First-principles data

PdAuCu3In [P3m1, #156]
functional: r2SCAN meta-GGA
cell parameter a: 4.343 Å
lattice parameter c: 5.340 Å
theoretical density: 11.59 g/cm³
average nearest-neighbor distance: 2.620 Å

FeCu2Pt2Pd4 [Imm2, #44]
functional: DFT (PBEsol)
cell parameter a: 3.823 Å
b lattice parameter: 8.084 Å
lattice parameter c: 8.007 Å
theoretical density: 13.40 g/cm³
average nearest-neighbor distance: 2.612 Å

Cd2LaNi [Cmcm], +0.75% uniaxial strain along [010]
functional: r2SCAN meta-GGA
cell parameter a: 4.293 Å
b lattice parameter: 9.879 Å
lattice parameter c: 8.184 Å
theoretical density: 8.084 g/cm³
average nearest-neighbor distance: 2.725 Å
minimum first-shell distance around Cd: 2.770 Å
measured: Cd2LaNi (Cmcm): a = 4.272, b = 9.948, c = 8.165 Å (X-ray powder and single-crystal diffraction, on the paper's own axes)

ZrWN2 [P-6]
functional: r2SCAN meta-GGA
cell parameter a: 5.273 Å
lattice parameter c: 5.863 Å
theoretical density: 10.69 g/cm³
average nearest-neighbor distance: 2.102 Å

Ca3LaRh4Sn8 [Cm, #8]
functional: r2SCAN meta-GGA
cell parameter a: 8.773 Å
b lattice parameter: 14.96 Å
lattice parameter c: 5.934 Å
theoretical density: 7.434 g/cm³
average nearest-neighbor distance: 2.810 Å
β (conventional cell): 111.7 degrees

indium monotelluride [Pm-3m, #221], at a pressure of 3 GPa
functional: r2SCAN meta-GGA
cell parameter a: 3.784 Å
theoretical density: 7.429 g/cm³
average nearest-neighbor distance: 3.277 Å
minimum first-shell distance around Te: 3.277 Å
longest Te–neighbour distance in the first coordination sphere: 3.277 Å
volumetric strain: -5.918 %
measured: InTe (I4/mcm) at ambient pressure: density 6.29 g/cm³ (298 K)

VMn2Ge [P4/mmm, #123]
functional: DFT (PBEsol)
cell parameter a: 3.965 Å
lattice parameter c: 2.945 Å
theoretical density: 8.373 g/cm³
average nearest-neighbor distance: 2.470 Å
minimum first-shell distance around Ge: 2.470 Å
longest Ge–neighbour distance in the first coordination sphere: 2.470 Å

TaTi3C2Si2 [Pmm2, #25]
functional: r2SCAN meta-GGA
cell parameter a: 3.031 Å
b lattice parameter: 5.696 Å
lattice parameter c: 6.414 Å
theoretical density: 6.070 g/cm³
average nearest-neighbor distance: 2.286 Å
minimum first-shell distance around Si: 2.643 Å